Simulation summary

| formula | space group | system | experiment | theory | volume per atom [Å^3/atom] |
|---|---|---|---|---|---|
| AgZn | P4/mmm, tetragonal | - | AgZn (Pm-3m): volume = 15.72 Å³/atom (diffraction) | DFT (LDA) | 14.5 |
| Zn2SSe | R3m, rhombohedral | - | - | optB88-vdW | 21.5 |
| Sn2STe | P4/mmm | - | - | PBE+U | 29.2 |
| B1 MgO | - | +1.5% (111) biaxial strain | unstrained MgO (Fm-3m): volume = 9.35 Å³/atom (300 K, diffraction) | DFT-PBE | 10.1 |
| fcc Ca | Fm-3m | - | volume = 43.34 Å³/atom (diffraction) | WC | 40.7 |
| Hf5S6Se4 | P3m1 | +1% biaxial strain in the (0001) plane | - | SevenNet-0+D3(BJ) (machine-learned potential) | 22.6 |
| NbW | R-3m, rhombohedral | - | - | DFT-PBEsol | 16.9 |
| A-type Y2O3 | P-3m1, trigonal | -1% (10-10) biaxial strain | unstrained Y2O3 (Ia-3): volume = 14.90 Å³/atom (295 K, diffraction) | DFT (LDA) | 12.7 |
| Zr2Se3Te | P3m1 | - | - | PBE+D3(BJ) | 25.4 |
| Ag2CO3 | C2/m, monoclinic | - | Ag2CO3 (P21/m): volume = 12.57 Å³/atom (diffraction) | vdW-DF-cx | 12.5 |
| WMo | Cmmm, orthorhombic | +0.8% (100) biaxial strain | - | EAM (force field) | 16.0 |
| Ti2GaAl | P4/mmm, tetragonal | - | - | MACE-MPA-0 (machine-learned potential) | 15.9 |
| NiInSn | Cm, monoclinic | - | - | DFT-PBEsol | 19.4 |
| MgZnO2 | R-3m | -1.6% uniaxial strain along [1-100] | - | rev-vdW-DF2 | 9.8 |
| HfTa4C5 | R-3m, rhombohedral | +1% (0001) biaxial strain | - | DFT-PBEsol | 11.3 |
| Ga4AsP3 | Amm2, orthorhombic | - | - | DFT-PBE | 21.5 |